First-principles data

cubic barium zirconium oxide, biaxial ε∥ = +1.2%, (110) plane
functional: PET-MAD-S 1.6+D3(BJ) (machine-learned potential)
remark: without LO-TO splitting
top optical phonon: 487 cm⁻¹
observed: unstrained BaZrO3 (cubic perovskite, Pm-3m): highest zone-centre phonon 516 cm⁻¹ (single crystal, infrared reflectivity with Kramers-Kronig analysis)

CoPd in P-6m2, -0.75% uniaxial strain along [0001]
functional: EAM (force field)
remark: without LO-TO splitting
top optical phonon: 268 cm⁻¹

Ta2Nb4AsP5 in Cm
functional: PET-MAD-S 1.6 (machine-learned potential)
remark: without LO-TO splitting
top optical phonon: 389 cm⁻¹

lonsdaleite germanium, biaxial ε∥ = +2.4%, (0001) plane
functional: PET-MAD-S 1.6 (machine-learned potential)
remark: without LO-TO splitting
top optical phonon: 283 cm⁻¹
observed: unstrained Ge (4-layer polytype, P63/mmc): highest zone-centre phonon 299 cm⁻¹ (powder, Raman)